Crystal  Space group  Case  Functional  Remark  Heat of formation [eV/atom]  experimental value
Pb2WO5  C2/m, No. 12  -  DFT-r2SCAN  doubtful: it includes the strain energy of another functional's geometry  -1.90  -
KNaH2S2  Pm  -  revPBE  doubtful: it includes the strain energy of another functional's geometry  -0.75  -
SrHgO2  Pnma, No. 62  -  MACE-MPA-0 (machine-learned potential)  -  -1.65  -
InSc3O6  R-3, No. 148  -  MACE-MPA-0 (machine-learned potential)  -  -3.17  -
CuCrTiTe4  Ima2, No. 46  -  MACE-MPA-0 (machine-learned potential)  doubtful  -0.40  -
1T-LiTiS2  P-3m1  -  MACE-MPA-0 (machine-learned potential)  -  -1.43  -
CsPbI3  Pnma, No. 62  -  PET-OMAD-S+D3(BJ) (machine-learned potential)  -  -1.34  formation enthalpy = -538.9 kJ/mol, or -1.117 eV/atom (solution calorimetry in DMSO)
CuBiTeCl2  Cmcm  -  r²SCAN+D3(BJ)  -  -0.60  -
Pd2GeAl  C222, No. 21  -  BLYP  doubtful: it includes the strain energy of another functional's geometry  -0.26  -
KBiSn2O6  Amm2, No. 38  -  SCAN  doubtful: it includes the strain energy of another functional's geometry  -1.68  -
ordered Ga0.75Al0.25P0.5As0.5  Amm2, No. 38  -  revPBE  -  -0.42  -
ZrAs  F-43m, No. 216  -  DFT-PBEsol  -  -0.40  -
MnFe2PtPd8  Pmm2, No. 25  -  DFT-PBEsol  -  -0.14  -
Al2NAs  P3m1  -  DFT-PBE  -  -0.51  -
HfNbSe4  C2/m, No. 12  -  optB86b-vdW  doubtful: it includes the strain energy of another functional's geometry  -1.05  -
monoclinic HfO2  P21/c  -  DFT (LDA)  -  -4.05  formation enthalpy = -1144.7 kJ/mol (monoclinic, 298 K)
B3PAsSb  P3m1, No. 156  -  PET-MAD-S 1.6 (machine-learned potential)  -  0.01  -
InBN2  P-6m2, No. 187  -  PET-OMAD-S (machine-learned potential)  -  0.92  -
ZnPbSSe  P3m1, No. 156  -  PET-OMat-S (machine-learned potential)  doubtful: it includes the strain energy of another functional's geometry  -0.51  -
NiO2  R-3m, No. 166  initial structure: R-3m  DFT (LDA)  -  -0.97  -
ordered Ge0.75Sn0.25I2  P3m1, No. 156  -  rev-vdW-DF2  -  -0.69  -
Pb2ZrTiO6  P4/mmm  -  DFT-PBEsol  -  -2.43  -
CuSbS2  C2/c  -  DFT-r2SCAN  doubtful: it includes the strain energy of another functional's geometry  -0.30  CuSbS2 (Pnma): formation enthalpy = -127 kJ/mol, or -0.329 eV per atom (at 298 K, by electromotive force measurements)
WReS2Se2  P-6m2, No. 187  -  DFT (LDA)  doubtful: it includes the strain energy of another functional's geometry  -0.51  -